PBE+D3(BJ) predicts that TaW2ReSe8 in Pmm2 has a density of states within about 0.4 eV of the Fermi energy of 0.368 states/eV per atom, an electron spin polarization in an energy window around EF of 2.88 % and a largest on-site spin moment of 0.142 Bohr magnetons. r²SCAN gives BrPTi2 in #187 (remark: doubtful: the average over energy may be far from the value at the Fermi level itself, and can even change the other way) a density of states within about 0.4 eV of the Fermi energy of 0.408 states/eV per atom. GGA-PBEsol predicts that intermetallic Be2Zn in #15 has a density of states within about 0.4 eV of the Fermi energy of 0.092 states/eV per atom, a Drude ħω_p (rms average over x, y and z) of 5.265 eV, a direction-averaged ρλ of 22.34 10⁻¹⁶ Ω m² and a mixing energy relative to Be and Zn in the P63/mmc structure of 125.2 meV per atom. MS2 predicts that a sheet of HfSnS4 has a density of states within about 0.4 eV of the Fermi energy of 0.027 states/eV per atom. r²SCAN predicts that Ge on the Si site (GeSi) in nickel silicide NiSi in #59 (substituted fraction x = 1/16) has a density of states within about 0.4 eV of the Fermi energy of 0.270 states/eV per atom. r²SCAN gives Fe2GeO4 in #227 a density of states within about 0.4 eV of the Fermi energy of 0.381 states/eV per atom, an electron spin polarization in an energy window around EF of -98.49 % and a largest on-site spin moment of 3.632 Bohr magnetons. Experiment gives it an ordered moment of 3 μB (for Fe, give or take 0.1, in a non-coplanar order with six propagation vectors, by neutron diffraction, on a single crystal). DFT-LDA predicts that N on the O site (NO) in HfOSi in #129 (substituted fraction x = 1/8) has a density of states within about 0.4 eV of the Fermi energy of 0.151 states/eV per atom. PBE+D3(BJ) gives W on the Mo site (WMo) in MoS2TaTe2 in #187 (substituted fraction x = 1/4) a density of states within about 0.4 eV of the Fermi energy of 0.510 states/eV per atom. GGA-PBE gives the niobium zirconium titanium silicide NbZrTi2Si4 in #6 a density of states within about 0.4 eV of the Fermi energy of 0.446 states/eV per atom. WC gives intermetallic HfZr in #187 a density of states within about 0.4 eV of the Fermi energy of 0.978 states/eV per atom. GGA-PBE predicts that Pt2Al3 in P-3m1 has a density of states within about 0.4 eV of the Fermi energy of 0.187 states/eV per atom. DFT-LDA predicts that Zr on the Ti site (ZrTi) in Cu3Au-type TiZn3 (12.5% Zr doping) has a density of states within about 0.4 eV of the Fermi energy of 0.710 states/eV per atom. r²SCAN predicts that a neutral Ge vacancy (site 3 of 9) in SnGe9 in Cm (30-atom cell) has a density of states within about 0.4 eV of the Fermi energy of 0.177 states/eV per atom. optB88-vdW gives a neutral vacancy on the N sublattice (VN) (site 3 of 3) in CHfN3Ti3 in #160 (periodic cell with 32 atoms) a density of states within about 0.4 eV of the Fermi energy of 0.381 states/eV per atom. GGA-PBEsol gives intermetallic MgCuAl2 in #63 a density of states within about 0.4 eV of the Fermi energy of 0.270 states/eV per atom. r²SCAN gives TiCrB4 in P6/mmm a density of states within about 0.4 eV of the Fermi energy of 0.324 states/eV per atom, an electron spin polarization in an energy window around EF of 60.54 % and a largest on-site spin moment of 2.268 Bohr magnetons. GGA-PBE gives Hf3TiN4 in P-1 (under +1.5% of biaxial strain in the (010) plane ({110} on the underlying cubic axes)) a density of states within about 0.4 eV of the Fermi energy of 0.383 states/eV per atom. r²SCAN gives Ta on the W site (TaW) in tungsten rhenium oxide WReO6 in #225 (substituted fraction x = 1/4) (remark: doubtful) a density of states within about 0.4 eV of the Fermi energy of 0.138 states/eV per atom. r²SCAN gives WTiSe2Te2 in P-6m2 a density of states within about 0.4 eV of the Fermi energy of 0.411 states/eV per atom. DFT-LDA predicts that InSe4Ta4Te4 in #216 (remark: doubtful) has a density of states within about 0.4 eV of the Fermi energy of 0.428 states/eV per atom. r2SCAN+D3(BJ) predicts that CSnZr2 MAX phase in #194 has a density of states within about 0.4 eV of the Fermi energy of 0.357 states/eV per atom. DFT-LDA gives Ru on the Fe site (RuFe) in filled skutterudite Fe4LaP12 (25% Ru doping) a density of states within about 0.4 eV of the Fermi energy of 0.253 states/eV per atom. DFT-LDA predicts that the zirconium nitride ZrN in #194 (biaxially strained by +0.8% in the (0001) plane) has a density of states within about 0.4 eV of the Fermi energy of 0.256 states/eV per atom. GGA-PBE predicts that Cs2NbF6 in P-3m1 (remark: doubtful) has a density of states within about 0.4 eV of the Fermi energy of 0.586 states/eV per atom. LAK predicts that Sn2SiGe3 in P3m1 has a density of states within about 0.4 eV of the Fermi energy of 0.038 states/eV per atom. GGA-PBEsol gives BrNNaTi in #160 a density of states within about 0.4 eV of the Fermi energy of 0.469 states/eV per atom, an electron spin polarization in an energy window around EF of 36.87 % and a largest on-site spin moment of 0.704 Bohr magnetons. GGA-PBEsol predicts that Ti6AlTlN2 in Fm-3m (remark: doubtful) has a density of states within about 0.4 eV of the Fermi energy of 1.036 states/eV per atom. r²SCAN gives C substituting for B in ScRh3B in Pm-3m (25% C) a density of states within about 0.4 eV of the Fermi energy of 0.457 states/eV per atom. r²SCAN predicts that Ge2Si4W3 in #42 has a density of states within about 0.4 eV of the Fermi energy of 0.129 states/eV per atom. PBE+D3 predicts that Au on the Ag site (AuAg) (site 3 of 3) in intermetallic Ag3Cu3Sn2 in #6 (substituted fraction x = 1/12) has a density of states within about 0.4 eV of the Fermi energy of 0.242 states/eV per atom. r2SCAN+D3(BJ) gives Ga on the Ti site (GaTi) in HfSe2Te2Ti in #156 (substituted fraction x = 1/4) a density of states within about 0.4 eV of the Fermi energy of 0.220 states/eV per atom. revPBE predicts that the hafnium aluminum nitride Hf3AlN in #63 has a density of states within about 0.4 eV of the Fermi energy of 0.494 states/eV per atom.